Within GGA-PBE, orthorhombic Al4PAs2Sb (Amm2) is found to have a volume of 24 Å³ per atom.
Within GGA-PBE, tetragonal Pd6PtFe (P4/mmm) is found to have a theoretical band gap of 0.0 eV.
tetragonal Cd4YSbO4 (P4/mmm) was studied in r²SCAN, where its volume equals 18 Å³ per atom.
Within GGA-PBE, trigonal SbGaN2 (P3m1) is found to have a theoretical smallest direct gap of 0.690 eV.
Within GGA-PBEsol, Li2PbWO6 (P4/m) is found to have a lattice constant a of 5.502 Å, a lattice constant c of 3.963 Å, a density of 6.933 g/cm³ and a mean distance to the nearest neighbour of 2.020 Å.
Within PET-OMat-S (machine-learned potential), cubic SnTiSr2O6 (Fm-3m) is found to have a volume of 13 Å³ per atom.
Within GGA-PBE, monoclinic AlGa2InP4 (Pm) (+1% (010) biaxial strain) is found to have a theoretical smallest direct gap of 0.950 eV.
orthorhombic Ta3TiC4 (Pmmm) was studied in GGA-PBE (remark: doubtful: the k-mesh, or the interpolation on it, may be too coarse), where its density of states at the Fermi level equals 0.362 states/eV per atom.
Within HSE06, ScCuSTe (Pmm2) (-1% uniaxial strain along [001]) (remark: doubtful: the gap is so narrow that the bands may be crossed or inverted) is found to have a theoretical band gap of 0.1 eV.
Within LDA, rhombohedral copper antimony ditelluride (CuSbTe2) (R3m) (at a pressure of 4 GPa) is found to have a density of states within about 0.2 eV of the Fermi level of 0.524 states/eV per atom and a mean Fermi velocity of 6.989 10⁵ m/s.
RhAl3 (Pm-3m) (-1% uniaxial strain along [111]) was studied in PET-OMat-S (machine-learned potential) (remark: without LO-TO splitting), where its top optical phonon equals 359 cm⁻¹.
hexagonal Ba2CsPI2 (P-6m2) (+3.38% [0001]/[11-20] shear strain) was studied in r²SCAN, where its lowest optical phonon at the zone centre (negative if imaginary) equals 33.54 cm⁻¹.
monoclinic RuPt5Ge2Si (Pm) was studied in MACE-MPA-0 (machine-learned potential), where its volume equals 15 Å³ per atom.
Within LDA (VWN), rhombohedral Zr2CN (R-3m) (remark: doubtful: the k-mesh, or the interpolation on it, may be too coarse) is found to have a density of states within about 0.2 eV of the Fermi level of 0.251 states/eV per atom.
Within GGA-PBEsol, monoclinic Sn5Si2C3 (Cm) is found to have a volume of 19 Å³ per atom.
Within GGA-PBE, trigonal ordered In0.25Al0.75N (P3m1) (at a pressure of 8 GPa) is found to have a mean electronic relative permittivity of 5.188.
Within PBE+U, monoclinic Fe2YO4 (C2) is found to have a net moment of 0.0 μB per atom.
trigonal MoNbS4 (P-3m1) (+1.6% (0001) biaxial strain) was studied in PBE+D3(BJ), where its volume equals 18 Å³ per atom.
monoclinic ordered Sn0.5Si0.5O2 (P2) (+2.4% (100) biaxial strain) was studied in GGA-PBEsol, where its lattice constant a equals 5.663 Å, its lattice constant b equals 5.396 Å, its lattice constant c equals 8.600 Å, its density equals 4.044 g/cm³, its mean distance to the nearest neighbour equals 1.722 Å and its shortest distance from Si to its first shell of neighbours equals 1.628 Å.
cubic barium selenide (BaSe) (Fm-3m) (constrained to the SrSe lattice) was studied in GGA-PBE, where its theoretical band gap equals 1.7 eV. Measurements on unstrained BaSe (Fm-3m) find a band gap of 3.58 eV.
Within GW (G0W0@LDA), cubic barium sulfide (BaS) (F-43m) is found to have a theoretical band gap of 4.0 eV. As measured, BaS (Fm-3m) has a band gap of 4.0 eV.
monoclinic W5TaN6 (C2/m) was studied in LDA, where its mean distance from the W site to its 6 nearest neighbours equals 2.172 Å.
Within LDA, EuGe2 (P6/mmm) (+3% biaxial strain in the (0001) plane, other dimensions held) is found to have a mean distance to the nearest neighbour of 2.779 Å, a shortest distance from Eu to its first shell of neighbours of 3.245 Å and a longest distance from Eu to its first shell of neighbours of 3.245 Å.
CoPtO2 delafossite was studied in GGA-PBEsol, where its lattice constant a equals 2.806 Å, its lattice constant c equals 17.73 Å, its density equals 11.79 g/cm³, its mean distance to the nearest neighbour equals 1.912 Å, its shortest distance from Pt to its first shell of neighbours equals 1.990 Å and its longest distance from Pt to its first shell of neighbours equals 1.990 Å. As measured, it has a = 2.82, c = 17.8 Å (delafossite).